Calculated properties

| formula | symmetry | theory | cell volume per atom [A^3/atom] | measured |
|---|---|---|---|---|
| Sn₅S₂I₆ | C2/m | r2SCAN+rVV10 | 34.1 | - |
| titanite-type TaAlCaO₅ | - | r2SCAN | 12.6 | TaAlCaO5 (P21/c): volume = 12.47 Å³/atom (170 K, diffraction) |
| BiCuYb | P6₃/mmc | r2SCAN | 23.8 | - |
| Bi₃CaO₆ | R-3 | r2SCAN | 16.1 | - |
| LaSeS | P4/nmm | r2SCAN | 24.2 | - |
| Np₂UNa₃S₆ | C2/m | r2SCAN | 24.1 | - |
| TaMn₃Li₄S₈ | R-3m | r2SCAN | 16.9 | - |
| MoTiCrO₆ | P4₂nm | r2SCAN+U | 10.5 | - |
| Fe₄Ti₅Sb₄ | R3m | r2SCAN | 16.9 | - |
| half-Heusler PbAuGd | - | r2SCAN | 26.7 | volume = 25.91 Å³/atom (diffraction) |
| VUBa₂S₆ | Fm-3m | r2SCAN | 24.5 | - |
| Mo₂W₂Nb₃ | P-1 | r2SCAN | 16.6 | - |
| AlCo₂Sc₃ | P4/mmm | r2SCAN | 16.9 | - |
| C20H20AsF6O4S8 | P-1 | r2SCAN+rVV10 | 11.0 | - |
| Au₃Ag₃Cu₂ | Immm | r2SCAN | 15.9 | - |
| TlNaFr₂F₆ | Fm-3m | r2SCAN | 18.9 | - |